Compound & Space group & Case & observed & Functional & Result \\
\hline
Li4Sc2Si2O9 & P1 & - & - & r2SCAN & volume 12.1 Å³/atom \\
TlAgTe & Pnma & - & - & r²SCAN, of the electrons alone & birefringence 0.333; refractive index 3.915 \\
Sr$_{3}$As$_{11}$P$_{3}$ & P2$_{1}$, no. 4 & - & - & r2SCAN & electronic permittivity 9.98 \\
Ac2Cu2I & P-6m2 & - & - & anisotropic Eliashberg theory in PBEsol & superconducting temperature by anisotropic Eliashberg theory 0.2 K \\
orthorhombic PbBr$_{2}$ & - & - & - & r2SCAN & density-of-states mass of the electrons 2.42 mₑ; electron mass in the lightest direction 0.55 mₑ; electron mass in the heaviest direction 1.25 mₑ; electrons' distance to the next band at their edge 0.04 eV; density-of-states mass of the holes 7.86 mₑ; hole mass in the lightest direction 1.32 mₑ \\
(001)-oriented NbNiB$_{2}$ surface & Pnma, no. 62 & no spin & - & r2SCAN & surface energy 2.87 J/m2 \\
LiTeO$_{3}$ & R3, no. 146 & - & - & r2SCAN & computed least direct gap 2.48 eV \\
Cs5KAs2 & P4/mmm & - & - & HSE06 & computed least direct gap 0.88 eV \\
BiRhS & Pca2$_{1}$, no. 29 & - & - & r2SCAN & net magnetic moment 0.00 μB/atom \\
Ba2BiSbO6 & R-3 & - & - & HSE06 & computed band gap 2.92 eV \\
MgHfSb & I4/mmm, no. 139 & - & - & PBEsol with the coupling to phonons & Sommerfeld coefficient γ 3.28 mJ/(mol K²) \\
CuO & P4$_{2}$/mmc, no. 131 & - & CuO (C2/c): volume 10.13 Å³/atom (diffraction) & r2SCAN & volume 10.8 Å³/atom \\